First-principles data

PBE gives GaInN₂ in P-4m2, tetragonal a computed smallest direct gap of 0.189 eV. Experiment gives In0.5Ga0.5N (alloy, wurtzite, P63mc) a band gap of 1.75 eV (film, 295 K, optical absorption).
MACE-MPA-0 (machine-learned potential) predicts that GeSiS₄ in I-4, tetragonal has a volume of 24.3 Å³ per atom.
WC predicts that Ir₂PtNiSi₄ in Pm, monoclinic (remark: doubtful: it includes the strain energy of another functional's geometry) has a formation energy of -0.68 eV per atom.
PBEsol gives titanium aluminide in P-6m2, hexagonal (under an applied pressure of 8 GPa) a lowest optical phonon at the zone centre (negative if imaginary) of 193.6 cm⁻¹.
HSE06@PBE gives SnSi₂O₆ in C222, orthorhombic (fixed GeSi₂O₆ cell) a computed smallest direct gap of 5.134 eV.
HSE06@PBE gives Ca₂BiH in P-6m2, hexagonal (under an applied pressure of 6 GPa) a computed band gap of 2.01 eV.
TASK gives gallium(III) arsenide ((110)-plane biaxial strain: +1%) a mean electron effective mass of 0.07 electron masses. In the lab, unstrained GaAs (zincblende, F-43m) shows an electron mass of 0.068 m_e (300 K).
GFN1-xTB (tight binding) predicts that Si₈CGe₇ in C2, monoclinic ((001)-plane biaxial strain: +0.75%) (remark: doubtful) has a mean electron effective mass of 0.22 electron masses.
MACE-MPA-0 (machine-learned potential) predicts that Pb₂NbTiO₆ in P4mm, tetragonal has an elastic constant C44 of 17.98 GPa.
r²SCAN gives W₇Mo in P-4m2, tetragonal (uniaxial strain ε = -1% along [110]) a volume of 16.1 Å³ per atom.
PBEsol gives PbSrZr₂O₆ in Amm2, orthorhombic (remark: doubtful) a hole mass (harmonic mean over directions) of 1.808 m_e.
HSEsol predicts that MgCd₂Se₃ in Cmc2₁, orthorhombic has a computed band gap of 2.07 eV.